Computed values

Task: estimate the PET-OMat-S (machine-learned potential) result for monoclinic tantalum niobium molybdenum silicide (TaNbMoSi6) [#3].
Answer: volume 14.3 Å³ per atom

Q: What does SCAN give for rhombohedral Pb2CGe [#160]?
A: The D(EF) is 0.231 states/eV per atom.

Task: estimate the PET-OMat-S+D3(BJ) (machine-learned potential) result for trigonal In3P2As [#156] (-1.5% biaxial strain in the (0001) plane).
Answer: energy relative to the unstrained structure 4.936 meV atom⁻¹ and average in-plane stress (σxx + σyy)/2 (tensile > 0) -1.988 GPa

Task: estimate the DFT-PBEsol result for tetragonal Ruddlesden-Popper Sr3Hf2O7 [I4/mmm] (+1% uniaxial strain along [110]).
Answer: a 4.098 Å, unit-cell parameter c 20.75 Å, D_calc 6.975 g cm⁻³, average nearest-neighbor distance 2.178 Å, shortest Hf–neighbor distance in the first coordination shell 2.050 Å and distance from Hf to its farthest first-shell neighbor 2.068 Å

Q: What does DFT-PBE give for In2O3 [Pbcn] (-0.5% biaxial strain in the (100) plane)?
A: The volume is 12.8 Å³ per atom.
In experiments on unstrained In2O3 (R-3c), the volume is 12.61 Å³/atom (diffraction).

Q: What does r2SCAN+rVV10 give for InGaSb2 [P3m1]?
A: The bulk elastic modulus is 49 GPa.

Task: estimate the DFT (LDA) result for tetragonal Si2GeSn [#115] (+1% biaxial strain in the (110) plane).
Answer: energy relative to the unstrained structure 1.822 meV atom⁻¹ and average in-plane stress (σxx + σyy)/2 (tensile > 0) 1.245 GPa

Q: What does PBEsol+D3(BJ) give for α-quartz SiO2 (-1% biaxial strain in the (0001) plane)?
A: The computed minimum vertical band gap is 6.020 eV.
As measured, unstrained SiO2 (P42/mnm) has an optical gap of 8.75 eV (single crystal, 290 K, optical absorption threshold).

Q: What does DFT-PBE give for a freestanding sheet of Ge3S4Se2 (remark: doubtful: the gap is so narrow that the bands may be crossed or inverted)?
A: The computed E_gap is 0.14 eV.

Q: What does DFT (LDA) give for trigonal TiZr3Se4Te4 [#156] (remark: doubtful: it includes the strain energy of another functional's geometry)?
A: The formation energy is -1.11 eV atom⁻¹.

Q: What does HSE06@PBE give for tetragonal indium gallium nitride (InGaN2) [#115]?
A: The computed E_gap is 1.34 eV.
Measurements on In0.5Ga0.5N (alloy, wurtzite, P63mc) find a band gap of 1.75 eV (film, 295 K, optical absorption).

Task: estimate the DFT-PBEsol result for rhombohedral GaAlAsSb [#160] (+2.4% biaxial strain in the (0001) plane, other dimensions held).
Answer: average nearest-neighbor distance 2.549 Å, shortest Ga–neighbor distance in the first coordination shell 2.586 Å and distance from Ga to its farthest first-shell neighbor 2.670 Å

Q: What does MACE-MPA-0 (machine-learned potential) give for a freestanding sheet of gallium telluride (GaTe)?
A: The min. optical phonon freq. at Γ (imag. as negative) is 44.71 cm⁻¹.

Task: estimate the PET-OMAD-S (machine-learned potential) result for trigonal Ga6P5As [#156] (+1% biaxial strain in the (0001) plane).
Answer: volume 20.9 Å³ per atom

Q: What does EAM (force field) give for tetragonal intermetallic Fe2CoNi [#99]?
A: The volume is 11.4 Å³ per atom.

Q: What does vdW-DF-C09 give for rhombohedral hafnium zirconium niobium oxide (HfZr2Nb2O10) [#166] (-2% biaxial strain in the (0001) plane) (remark: doubtful)?
A: The electronic DOS in a window of about ±0.4 eV centered on the Fermi energy is 0.505 states/eV per atom.